Simulation summary

Q: What does DSH give for monoclinic ordered LiAlS0.5Se1.5 [C2]?
A: The theoretical smallest direct gap is 4.875 eV.

Task: estimate the SCAN0 result for tetragonal Rb2NaIrCl6 [I4/m].
Answer: theoretical smallest direct gap 4.308 eV

Q: What does TASK give for tetragonal Cd6SeTe5 [P-4m2]?
A: The theoretical smallest direct gap is 1.931 eV.

Q: What does HSE06+D3(BJ) give for monoclinic InGa5Te3Se3 [Cm] (+2% uniaxial strain along [010])?
A: The theoretical smallest direct gap is 1.465 eV, the energy relative to the unstrained cell is 2.327 meV/atom and the uniaxial stress, positive in tension is 1.368 GPa.

Q: What does WC give for K2Li4LaAcAs4 [C2/m] (+1% biaxial strain in the (001) plane)?
A: The theoretical smallest direct gap is 0.957 eV.

Task: estimate the MS0 result for tetragonal magnesium boron nitride (Mg3BN3) [P4/mmm] (+1.2% uniaxial strain along [001]).
Answer: theoretical smallest direct gap 1.025 eV

Q: What does PBE0-1/3 give for γ-triphosphorus pentanitride (at 8 GPa)?
A: The theoretical smallest direct gap is 6.308 eV.

Task: estimate the hybrid DFT (HSE06) result for orthorhombic LaYMo2N6 [Amm2] (-1.5% biaxial strain in the (010) plane).
Answer: theoretical smallest direct gap 1.788 eV

Task: estimate the DD-r²SCANH result for tetragonal FrGe2F5 [I4/mmm].
Answer: theoretical smallest direct gap 5.202 eV

Task: estimate the r²SCAN-L result for AlGa4P4Sb [R3m].
Answer: theoretical smallest direct gap 0.187 eV

Q: What does MS0 give for BaBiO3 [R3]?
A: The theoretical smallest direct gap is 1.803 eV.

Task: estimate the DD-RSH-CAM result for YInSc2Al2N6 [Cm] (+4.5% shear strain between [001] and [010]).
Answer: theoretical smallest direct gap 2.893 eV

Task: estimate the hybrid DFT (HSE06) result for rhombohedral NaScBi2O6 [R3].
Answer: theoretical smallest direct gap 1.772 eV

Task: estimate the MN15 result for monoclinic AgCNS (at 8 GPa).
Answer: theoretical smallest direct gap 5.107 eV

Task: estimate the hybrid DFT (HSE06) result for rhombohedral ordered Ge0.25Si0.75 [R-3] (+1% uniaxial strain along [0001]) (remark: doubtful).
Answer: theoretical smallest direct gap 0.225 eV

Task: estimate the hybrid DFT (HSE06) result for tetragonal ordered CdS0.4Se0.2Te0.4 [I-4m2].
Answer: theoretical smallest direct gap 1.303 eV and hole mass (harmonic mean over directions) 0.314 m_e

Task: estimate the GW (G0W0@r²SCAN) result for tetragonal ordered In0.5Al0.5P [P-4m2] (+2% biaxial strain in the (001) plane).
Answer: theoretical smallest direct gap 2.532 eV
Experimentally, In0.5Al0.5P (zincblende random alloy, F-43m) has a smallest direct gap of 2.6 eV (film, low-temperature optical absorption).

Q: What does DFT (r2SCAN) give for GaAl2BSb4 [Amm2] (remark: doubtful: the gap is so narrow that the bands may be crossed or inverted)?
A: The theoretical smallest direct gap is 0.017 eV.

Q: What does HISS give for N3Cl [Cmc21]?
A: The theoretical smallest direct gap is 4.637 eV.

Task: estimate the PBE0 result for orthorhombic Zn2ScNO2 [Cmc2_1].
Answer: theoretical smallest direct gap 4.229 eV

Q: What does hybrid DFT (HSE06) give for orthorhombic ScSbO4 [Cmmm]?
A: The theoretical smallest direct gap is 3.378 eV and the hole mass (harmonic mean over directions) is 1.628 m_e.

Q: What does DSH give for rhombohedral zirconium disulfide (ZrS2) [R-3m]?
A: The theoretical smallest direct gap is 2.747 eV.

Task: estimate the hybrid DFT (HSE06) result for half-Heusler HfPdSn [F-43m].
Answer: theoretical smallest direct gap 1.763 eV

Task: estimate the DFT (LDA) result for orthorhombic scandium niobate (ScNbO4) [Pnc2].
Answer: theoretical smallest direct gap 3.302 eV
Measurements on ScNbO4 (monoclinic wolframite-type, P2/c) find a band gap of 4.8 eV (powder, UV-vis diffuse reflectance).